Computed values

Within PBE, cubic magnesium indium sulfide (#227) is found to have a calculated least direct gap of 1.75 eV. tetragonal BaSrTeF2 (#129) was studied in HSE06, where its calculated least direct gap equals 3.28 eV. Experimentally, CuInTe2 (I-42d) has a band gap of 1.06 eV. chalcopyrite copper indium telluride was studied in r2SCAN, where its calculated least direct gap equals 0.43 eV. Within HSE06, (PHF2)(PF3) (P1) is found to have a calculated least direct gap of 5.29 eV. rhombohedral CsDyMg2S4 (#166) was studied in HSE06 (remark: 4f levels left out), where its calculated least direct gap equals 3.29 eV. RbMn2SbS (I4mm) was studied in r2SCAN, where its calculated least direct gap equals 0.87 eV. HgMoO4 (I41/a) was studied in HSEsol, where its calculated least direct gap equals 3.22 eV, its density equals 7.95 g/cm³ and its energy above competing phases equals 49 meV/atom. Experiment gives CuInSnSe4 (tetragonal) a density of 5.58 g/cm³ (calculated from X-ray cell). Within HSEsol, tetragonal CuInSnSe4 (#82) is found to have a calculated least direct gap of 1.31 eV, a density of 5.65 g/cm³ and an energy above competing phases of 12 meV/atom. rhombohedral Tl2Sr(SeO4)2 (#166) was studied in HSE06, where its calculated least direct gap equals 5.45 eV. Experimentally, AuTeI (P21/c) has an optical gap of 0.9 eV (approximate value, spectral reflectance). monoclinic AuTeI (#14) was studied in HSE06, where its calculated least direct gap equals 1.21 eV. Within r²SCAN+U, ZnFe5O8 (Pmma) is found to have a calculated least direct gap of 1.75 eV. Within HSE06, cubic Hg3Cl2 (#205) is found to have a calculated least direct gap of 3.21 eV. Within HSE06, scheelite thorium germanate is found to have a calculated least direct gap of 6.08 eV. Within r²SCAN+rVV10, monoclinic Y2SnSe5 (#12) is found to have a calculated least direct gap of 0.91 eV. Experimentally, GeO2 (rutile, P42/mnm) has a band gap of 4.68 eV. Experimentally, GeO2 (tetragonal, P42/mnm) has a density of 6.239 g/cm³ (298 K). cubic germanium dioxide (#205) was studied in HSE06, where its calculated least direct gap equals 3.19 eV, its density equals 6.78 g/cm³ and its energy above competing phases equals 249 meV/atom. Within HSEsol, tetragonal CsCa4P3 (#123) is found to have a calculated least direct gap of 1.42 eV, a density of 2.40 g/cm³ and an energy above competing phases of 150 meV/atom. Within HSE06, trigonal CsSiIO6 (#149) is found to have a calculated least direct gap of 5.08 eV. Experiment gives K2SiF6 (Fm-3m) an optical gap of 9.6 eV (powder, 7.3 K, exciton peak in synchrotron VUV luminescence excitation spectrum). Experiment gives K2SiF6 (hieratite, Fm-3m) a density of 2.75 g/cm³. Within r²SCAN0, trigonal potassium hexafluorosilicate (#164) is found to have a calculated least direct gap of 11.53 eV, a density of 3.10 g/cm³ and an energy above competing phases of -73 meV/atom. monoclinic PtAuSe3 (#10) was studied in HSE06, where its calculated least direct gap equals 1.44 eV. Within HSE06, CuSi4P3 (Pmm2) is found to have a calculated least direct gap of 0.27 eV. K2MnP2O7 (P-421m) was studied in r²SCAN+U, where its calculated least direct gap equals 4.17 eV. Within r2SCAN, tetragonal RbKS (#129) is found to have a calculated least direct gap of 2.66 eV. Within r2SCAN, tetragonal MgOsGe2 (#136) is found to have a calculated least direct gap of 0.18 eV. orthorhombic CsBeCl3 (#62) was studied in HSE06, where its calculated least direct gap equals 7.30 eV. Rb2SnF6 (P-3m1) was studied in r2SCAN, where its calculated least direct gap equals 6.51 eV. rhombohedral VPoCl6 (#146) was studied in r²SCAN+U, where its calculated least direct gap equals 1.94 eV. Within PBE0, rhombohedral FeCrF6 (#148) is found to have a calculated least direct gap of 4.72 eV and a density of 3.57 g/cm³. Within HSE06, orthorhombic K2PtAs2 (#63) is found to have a calculated least direct gap of 0.85 eV. monoclinic FeSbOF6 (#9) was studied in PBE+U, where its calculated least direct gap equals 2.68 eV. Within r²SCAN+rVV10, rhombohedral Ca2Pt3O8 (#166) is found to have a calculated least direct gap of 1.58 eV. Within HSE06, Na2CuN (Pbcm) is found to have a calculated least direct gap of 1.68 eV, a density of 3.33 g/cm³ and an energy above competing phases of 99 meV/atom. triclinic TiGeSiO6 (#1) was studied in HSE06, where its calculated least direct gap equals 6.33 eV, its density equals 2.95 g/cm³ and its energy above competing phases equals 35 meV/atom.